DFT results

| Compound | Symmetry | Case | experimental value | Method | Remark | Result |
|---|---|---|---|---|---|---|
| trigonal Ga₆As₅N | P31m | - | - | r2SCAN meta-GGA | - | highest Gamma-point phonon wavenumber of the calculated cell 535.8 cm-1; E_mix (ref. GaN and GaAs, both P63mc) 91.52 meV/atom |
| In3Sn | I4/mmm | - | - | PET-OMat-S (machine-learned potential) | - | K0 38 GPa |
| tetragonal MgCdGe₂As₄ | I-4 | at p = 3 GPa | - | PET-OMat-S (machine-learned potential) | without LO-TO splitting | highest optical phonon frequency at Γ 304 cm-1 |
| trigonal In₃Ga₃As₄Bi₂ | P3m1 | - | - | PET-MAD-S 1.6 (machine-learned potential) | - | ΔHf -0.23 eV atom⁻¹ |
| orthorhombic TiV₆Ga | Amm2 | in the TiNb₆Ga lattice | - | rMS-RPBEl | - | electronic density of states near the Fermi level (within about 0.2 eV) 1.488 states/eV per atom |
| tetragonal Mg₃Zn₂O₅ | I4/mmm | at p = 6 GPa | - | GW (G0W0@PBEsol) | - | theoretical electronic band gap 4.32 eV |
| triclinic Cs₂Au₂HfSe₃S | P1 | - | - | PET-OMAD-S (machine-learned potential) | - | mean atomic volume 29.0 Å3/atom |
| Ga4As2BiP | I-4 | +1.6% biaxial strain in the (110) plane, other dimensions held | - | r2SCAN meta-GGA | - | avg. NN distance rNN 2.478 Å; shortest Ga–X distance (X in the first shell) 2.425 Å; largest Ga–ligand distance in the first coordination shell 2.696 Å |
| rhombohedral BaSrAsI | R3m | - | - | DFT-LDA | - | electron effective mass 0.39 m₀ |
| orthorhombic Zn₃SeTe₂ | Imm2 | - | - | HISS | - | theoretical minimum direct energy gap 2.458 eV |
| triclinic Zn₄SnGe₃N₈ | P1 | - | - | r2SCAN meta-GGA | - | electron effective mass 0.17 m₀ |
| orthorhombic Ti₂InAl₃ | Cmmm | - | - | HSE06 hybrid DFT | doubtful: it includes the strain energy of another functional's geometry | ΔHf -0.35 eV atom⁻¹ |
| orthorhombic In₃BP₂As₂ | Amm2 | - | - | r2SCAN meta-GGA | - | density ρ 5.074 g/cm³; avg. NN distance rNN 2.322 Å; unit-cell parameter a 3.996 Å; unit-cell parameter b 8.071 Å; unit-cell parameter c 11.51 Å; mean distance d_avg of the 4 nearest atoms from the B site 2.224 Å |
| tetragonal TiCuAl₆ | P4/mmm | - | - | DFT (PBEsol) | - | electronic density of states near the Fermi level (within about 0.2 eV) 0.550 states/eV per atom; elastic stiffness constant C11 175.3 GPa; elastic stiffness constant C12 78.64 GPa; elastic stiffness constant C13 69.08 GPa; elastic stiffness constant C33 168.1 GPa; elastic stiffness constant C44 -7.55 GPa |
| tetragonal CdHgSe₂ | I-42d | - | - | vdW-DF3-opt2 | - | mean atomic volume 29.5 Å3/atom |
| tetragonal B₄P₂AsSb | P-4m2 | - | - | GFN1-xTB (tight binding) | - | mean atomic volume 13.3 Å3/atom |
| cubic LiMgN | F-43m | - | LiMgN (alloy, Fm-3m): band gap = 3.3 eV | SCAN0 | - | theoretical electronic band gap 4.64 eV |
| Li3PSe3S | Cm | - | - | PET-MAD-S 1.6 (machine-learned potential) | - | K0 31 GPa |
| monoclinic CaTl₂Cl₄ | C2/m | - | - | DFT (PBEsol) | - | lowest optical-branch frequency at the BZ center (negative for an imaginary mode) 25.68 cm-1; relative permittivity εr (electronic contribution, averaged over directions) 3.760; polarization-averaged long-wavelength refractive index 1.939 |
| monoclinic In₂SSe₂ | Cc | - | - | r2SCAN meta-GGA | doubtful: two programs disagree under PBEsol | density ρ 4.773 g/cm³ |
| orthorhombic HfTiGe₄ | Amm2 | -1.2% (001) biaxial strain | - | r2SCAN meta-GGA | without LO-TO splitting | highest optical phonon frequency at Γ 272 cm-1 |
| hexagonal Nb₄ZnAlN₂ | P-6m2 | - | - | HSEsol | - | electronic density of states near the Fermi level (within about 0.2 eV) 0.319 states/eV per atom |
| trigonal HfTiSe₂Te₂ | P3m1 | -1% (0001) biaxial strain | - | rVV10 | without LO-TO splitting | highest optical phonon frequency at Γ 270 cm-1 |
| Hf2InN | R3m | - | - | DFT (PBEsol) | - | lowest optical-branch frequency at the BZ center (negative for an imaginary mode) 78.79 cm-1 |